First-principles data

alpha-stannous sulfide | r2SCAN+rVV10 shifted to the HSE06 gap | refractive index at 589 nm (along a): 4.86 | refractive index at 589 nm (along b): 4.67 | refractive index at 589 nm (along c): 4.01; vs experiment: SnS (Pnma): refractive index 3.6 (single crystal, doped, infrared reflectivity)
bismuth orthoniobate (BiNbO4) in I41/a, tetragonal | r2SCAN shifted to the HSE06 gap | refractive index at 589 nm (across c): 2.48 | refractive index at 589 nm (along c): 2.35
V(SO4)2Cl in C2/m, monoclinic | r2SCAN+rVV10 shifted to the HSE06 gap | refractive index at 589 nm (nearly perpendicular to the ab plane): 2.05 | refractive index at 589 nm (along b): 2.31 | refractive index at 589 nm (at 6° from a): 2.39
Ba4N2HI in R-3m | r2SCAN+rVV10 shifted to the HSE06 gap | refractive index at 589 nm (across c): 2.61 | refractive index at 589 nm (along c): 2.66